Simulation summary

Calculations on fcc iridium (Fm-3m) ((111) plane strained biaxially by -0.8%) with vdW-DF2 yield a mean atomic volume of 15.7 Å³/atom. Experiment gives unstrained Ir (Fm-3m) a volume of 14.15 Å³/atom (diffraction).

With r2SCAN, we obtain for LiHgN (R3m) a calculated density of 7.952 g/cm3, an avg. NN distance rNN of 2.092 angstrom, a lattice constant a of 3.118 angstrom, a cell length c of 32.96 angstrom and an average distance from the Hg site to its 12 nearest neighbors of 3.132 angstrom.